r2SCAN predicts that LaCo2Ge2 (lanthanum cobalt germanide) (I4/mmm) (8 GPa) (remark: doubtful: the average over energy may be far from the value at the Fermi level itself, and can even change the other way) has a density of electronic states g(E) within roughly 0.2 eV on either side of the Fermi level of 0.584 states/eV per atom.
PBEsol gives Bi2GaInS6 (bismuth gallium indium sulfide) (P-6m2) (-1.5% [0001] uniaxial strain) a ΔE vs. the undeformed cell of 0.860 meV per atom and a σ_uniaxial (tensile > 0) of -0.696 GPa.
MACE-MPA-0 (machine-learned potential) predicts that NaIn3 (Pm-3m) has a polycrystalline shear modulus in the Voigt-Reuss-Hill approximation of 9.19 GPa, a Hill-averaged Young's modulus of 24.68 GPa, an elastic tensor component C11 of 36.05 GPa, an elastic tensor component C12 of 21.27 GPa, an elastic tensor component C44 of 10.63 GPa and an isotropic Poisson ratio (VRH) of 0.343.
PBE predicts that Pb2ZrTiO6 (P4/mmm) (started as P4/mmm) (remark: without LO-TO splitting) has a top zone-centre optical mode of 762 1/cm.
PET-OMat-S (machine-learned potential) predicts that BAl3PSbAs2 (Amm2) has a lowest Γ-point phonon frequency excluding acoustic modes (imaginary reported as negative) of 81.07 1/cm.
PBEsol gives CsPt2Te3 (cesium platinum telluride) (R-3m) a formation energy from the elements of -0.59 eV atom⁻¹.
optB88-vdW gives ordered Ta0.5Nb0.5Te2 (P-6m2) (remark: doubtful: it includes the strain energy of another functional's geometry) a formation energy from the elements of -0.35 eV atom⁻¹.
PBEsol predicts that intermetallic TiCoCu2Al2 (Amm2) has a density of electronic states g(E) within roughly 0.2 eV on either side of the Fermi level of 0.541 states/eV per atom.
HSE06@PBE predicts that NaInTe2 (I4/mcm) has a calculated E_g of 1.20 eV.
PET-OMat-S (machine-learned potential) gives cubic BaTiO3 (Pm-3m) (+2% biaxial strain in the (001) plane) a ΔE vs. the undeformed cell of 9.254 meV per atom and an avg. in-plane stress (+ = tension) of 5.438 GPa.
PBE+D3(BJ) predicts that chromium(II) fluoride (CrF2) (P21/c) ((100) in-plane biaxial strain of -1.2%) has a V/N of 13.2 Å³ per atom. When unstrained CrF2 (P21/c) is measured, the volume is 12.96 Å³/atom (diffraction).
LDA predicts that ScTaAl2As2 (scandium tantalum aluminum arsenide) (F222) (remark: without LO-TO splitting) has a top zone-centre optical mode of 404 1/cm.
r2SCAN gives ordered TiS1.5Se0.5 (P3m1) a density of electronic states g(E) within roughly 0.2 eV on either side of the Fermi level of 0.153 states/eV per atom.
Stillinger-Weber (force field) gives zinc blende cadmium sulfide ((001) in-plane biaxial strain of -1.5%) a ΔE vs. the undeformed cell of 4.299 meV per atom and an avg. in-plane stress (+ = tension) of -1.887 GPa.
HSE06@PBE predicts that YGaAl2N4 (yttrium gallium aluminum nitride) (C2/m) (+0.5% [100] uniaxial strain) has a calculated direct gap E_g,dir of 3.156 eV.
PET-OMat-S (machine-learned potential) predicts that 4H-germanium (+1.12% shear deformation between [1-100] and [0001]) (remark: without LO-TO splitting) has a top zone-centre optical mode of 278 1/cm. Measurements on unstrained Ge (diamond, Fd-3m) find a highest zone-centre phonon of 300.7 cm⁻¹ (single crystal, 298 K, Raman scattering).